Computed values

| formula | space group | case | method | result | measured |
|---|---|---|---|---|---|
| Sc4CuC2Sb | P-6m2 | As atom occupying a Sb lattice site (As_Sb), 1-in-4 replacement | r2SCAN | unit-cell parameter a 3.395 Å; c 13.39 Å; average distance from the impurity site to the 12 nearest atoms 3.193 Å; change in cell volume per atom -1.109 % | - |
| CaAg2Al2 | P4/nmm | - | r2SCAN | unit-cell parameter a 4.323 Å; c 11.05 Å; D_calc 4.983 g/cm3; mean nearest-neighbour (NN) spacing 2.733 Å; average distance between Ca and its 16 nearest neighbours 3.411 Å | - |
| TeO3 | P6322 | vanadium atom occupying a Te lattice site, 1-in-12 replacement | r2SCAN | unit-cell parameter a 4.769 Å; c 4.439 Å; average distance from the impurity site to the 6 nearest atoms 1.866 Å; change in cell volume per atom -0.264 % | - |
| NiAuSn4 | P21/c | - | r2SCAN | unit-cell parameter a 6.506 Å; lattice constant b 6.497 Å; c 6.657 Å; D_calc 8.696 g/cm3; mean nearest-neighbour (NN) spacing 2.556 Å; β (conventional cell) 97.52 degrees | - |
| MgTiO3 | P-1 | - | HSE06 | unit-cell parameter a 5.418 Å; lattice constant b 5.460 Å; c 5.724 Å; D_calc 2.808 g/cm3; mean nearest-neighbour (NN) spacing 1.850 Å; shortest interatomic distance 1.749 Å | MgTiO3 (hexagonal, R-3): density = 3.91 g/cm³ |
| Si6CSn4Ge | P1 | As atom occupying a Sn lattice site (As_Sn) (site 2 of 4), 1-in-12 replacement | r2SCAN | unit-cell parameter a 5.632 Å; lattice constant b 6.865 Å; c 7.974 Å; average distance from the impurity site to the 4 nearest atoms 2.527 Å; change in cell volume per atom -1.036 % | - |
| ordered In0.25Ga0.75Se0.5S0.5 | P-3m1 | - | r²SCAN+D3(BJ) | unit-cell parameter a 3.725 Å; c 32.16 Å | - |
| tetragonal YSi2 | - | - | r2SCAN | unit-cell parameter a 3.977 Å; c 14.55 Å | a = 4.04, c = 13.42 Å (alpha-ThSi2 type) |
| In5Al2PAs6 | Imm2 | - | r2SCAN | unit-cell parameter a 4.206 Å; lattice constant b 4.206 Å; c 41.76 Å | - |
| ordered Sc0.5Al0.5N | P4mm | Ca atom occupying a Sc lattice site (Ca_Sc) (site 1 of 3), 1-in-12 replacement | r2SCAN | unit-cell parameter a 3.079 Å; c 12.78 Å; average distance from the impurity site to the 6 nearest atoms 2.243 Å; change in cell volume per atom 1.163 % | - |
| Nb14RuPt | Cmmm | - | r2SCAN | unit-cell parameter a 6.553 Å; lattice constant b 9.315 Å; c 9.149 Å | - |
| W2Mo4C5Si | P3m1 | Ga atom occupying a Si lattice site (Ga_Si), 1-in-4 replacement | r2SCAN | unit-cell parameter a 2.921 Å; c 18.04 Å; average distance from the impurity site to the 6 nearest atoms 2.612 Å; change in cell volume per atom 0.342 % | - |
| SrSnSeTe | Pmm2 | Ag atom occupying a Sr lattice site (Ag_Sr), 1-in-8 replacement | r2SCAN | unit-cell parameter a 4.449 Å; lattice constant b 6.284 Å; c 4.783 Å; average distance from the impurity site to the 6 nearest atoms 3.272 Å; change in cell volume per atom -1.341 % | - |
| Be12Fe | I4/mmm | - | r2SCAN | unit-cell parameter a 7.131 Å; c 4.069 Å | a = 7.25 Å (diffraction) |
| rutile MoO2 | - | - | r2SCAN | unit-cell parameter a 4.635 Å; c 3.189 Å; D_calc 6.205 g/cm3; mean nearest-neighbour (NN) spacing 1.998 Å; shortest interatomic distance 1.998 Å | a = 4.847, c = 2.814 Å (diffraction); MoO2 (P21/c): density = 6.4 g/cm³ (283 K) |
| In4Al2N5As | Cm | - | r2SCAN | unit-cell parameter a 13.40 Å; lattice constant b 3.425 Å; c 8.348 Å | - |
| ScMnFe4 | F-43m | Ru atom occupying a Fe lattice site (Ru_Fe), 1-in-16 replacement | r2SCAN | unit-cell parameter a 6.940 Å; average distance from the impurity site to the 6 nearest atoms 2.495 Å; change in cell volume per atom -0.511 % | - |
| Bi2Ti4O11 | C2/m | As atom occupying a Bi lattice site (As_Bi), 1-in-6 replacement | r2SCAN | unit-cell parameter a 14.74 Å; lattice constant b 3.757 Å; c 10.21 Å; average distance from the impurity site to the 5 nearest atoms 2.256 Å; change in cell volume per atom 0.241 % | - |
| Fe6CoGe | C2/m | - | r2SCAN | unit-cell parameter a 7.022 Å; lattice constant b 4.053 Å; c 7.056 Å; D_calc 8.187 g/cm3; mean nearest-neighbour (NN) spacing 2.450 Å; average distance between Fe and its 8 nearest neighbours 2.487 Å | - |
| In6Se5S | P3m1 | - | r²SCAN+D3(BJ) | unit-cell parameter a 3.999 Å; c 25.12 Å | - |
| ordered Mg0.5Cd0.5Te | P1 | Ga atom occupying a Cd lattice site (Ga_Cd) (site 1 of 2), 1-in-8 replacement | r2SCAN | unit-cell parameter a 4.612 Å; lattice constant b 7.962 Å; c 7.980 Å; average distance from the impurity site to the 4 nearest atoms 2.818 Å; change in cell volume per atom 0.071 % | - |
| Ca2ZnO3 | Cmc21 | P atom occupying an O lattice site (P_O) (4-fold site), 1-in-24 replacement | r2SCAN | unit-cell parameter a 11.16 Å; lattice constant b 6.686 Å; c 4.813 Å; change in cell volume per atom 1.928 % | - |
| Au | - | substitutional Mg dopant (Mg_Au), 1-in-27 replacement | r2SCAN | unit-cell parameter a 4.122 Å; average distance from the impurity site to the 12 nearest atoms 2.885 Å; change in cell volume per atom -0.090 % | - |
| V6GeSb | Pm-3 | P atom occupying a Sb lattice site (P_Sb), 1-in-4 replacement | r2SCAN | unit-cell parameter a 4.787 Å; average distance from the impurity site to the 12 nearest atoms 2.593 Å; change in cell volume per atom -2.378 % | - |